monoclinic CdSiO$_{3}$ (C2/m); PBE+D3(BJ); E$_{form}$ -2.06 eV per atom; vs experiment: CdSiO3 (phase not stated): formation enthalpy -271.06 kcal/mol, or -2.3509 eV/atom (298 K)
trigonal Ag$_{2}$Cu$_{7}$Sn$_{2}$Bi (P3m1); WC; D(E) averaged from about 0.4 eV below to about 0.4 eV above E$_{F}$ 0.226 states/eV per atom
calcite-type manganese carbonate; r²SCAN (remark: not the ground state); length of lattice vector a 4.781 Å; lattice constant c 15.54 Å; crystallographic density D$_{x}$ 3.723 g/cm³; mean nearest-neighbor separation 1.471 Å; vs experiment: a = 4.776, c = 15.69 Å (calcite structure, powder, 300 K, energy-dispersive XRD), density 3.7 g/cm³ (hexagonal, 298 K)
PbSnSTe (Pmmn); PET-OMat-S (machine-learned potential); mean atomic volume 30.0 Å³ per atom
baddeleyite-type NbNO (P2$_{1}$/c); GGA-PBEsol; length of lattice vector a 4.951 Å; cell parameter along the b axis 5.019 Å; lattice constant c 5.167 Å; crystallographic density D$_{x}$ 6.456 g/cm³; mean nearest-neighbor separation 2.004 Å; β (conventional cell) 99.93 deg; vs experiment: a = 4.97, b = 5.033, c = 5.193 Å (298 K, X-ray diffraction, on the paper's own axes)
tetragonal Sr$_{2}$NbSnO$_{6}$ (P4/mmm); GGA-PBEsol; second-order elastic constant C$_{33}$ 276.9 GPa; second-order elastic constant C$_{44}$ 65.47 GPa; Voigt-Reuss-Hill Poisson ratio ν$_{VRH}$ 0.230; v$_{L}$ (polycrystal) 6.246 km s⁻¹; transverse wave speed c$_{T}$ in a polycrystalline solid 3.698 km s⁻¹; Θ$_{D}$ (elastic) 513.6 K
Na2Te (Fm-3m); r²SCAN; hole effective mass m$_{h}$* harmonically averaged over directions 0.735 m0
trigonal SnSSe (P$\bar{3}$m1); PBE+D3(BJ); theoretical energy band gap 0.58 eV; vs experiment: SnSSe (alloy, P-3m1): band gap 1.59 eV (nanostructure, diffuse reflectance)
tetragonal AgO$_{4}$I (I$\bar{4}$2m), +1% biaxial strain in the (001) plane; PBE+D3(BJ); length of lattice vector a 5.272 Å; lattice constant c 7.040 Å; crystallographic density D$_{x}$ 5.071 g/cm³; mean nearest-neighbor separation 1.921 Å; shortest O–neighbor distance in the first coordination shell 1.811 Å; distance from oxygen to the furthest atom in its first coordination sphere 1.811 Å; vs experiment: unstrained AgO4I (I41/a): density 5.57 g/cm³
tetragonal Pb$_{2}$TiSnO$_{6}$ (I4mm); revPBE; E$_{form}$ -1.73 eV per atom
cubic GaSb$_{3}$N$_{4}$ (P$\bar{4}$3m); HSE; theoretical energy band gap 0.00 eV
orthorhombic KTaO$_{3}$ (Pnma); GLLB-SC; hole effective mass m$_{h}$* harmonically averaged over directions 2.048 m0
cubic RuCoCuAl (F$\bar{4}$3m); MACE-MPA-0 (machine-learned potential); K$_{0}$ 178 GPa
monoclinic ordered TiPtS$_{3.5}$Se$_{0.5}$ (Cm); PET-OMat-S (machine-learned potential); mean atomic volume 20.0 Å³ per atom
rhombohedral SrPbSbI (R3m); optB88-vdW; hole effective mass m$_{h}$* harmonically averaged over directions 0.539 m0
L10 TiGa (P4/mmm); SCAN; mean atomic volume 15.4 Å³ per atom